First-principles data

Compound  Symmetry  Functional  Volume per atom [Å³ per atom]  experimental value
beta′-MoO3  P21/c  r²SCAN+rVV10  12.8  volume 13.34 Å³/atom (diffraction)
SrBeGe  P63/mmc  r²SCAN+rVV10  21.8  -